compound; symmetry; theory; volume per atom [Å^3/atom]; measured
Fe2Rh8Zn2SnPb3; I4/mmm; PBEsol; 15.3; -
CdZn2S2Se; R3m; PET-MAD-S 1.6 (machine-learned potential); 22.4; -
FeCoPt3Ni4; Cm; HSE12; 13.3; -
K3ZnH5; I4/mcm; PBEsol+D3; 16.2; volume = 17.83 Å³/atom (diffraction)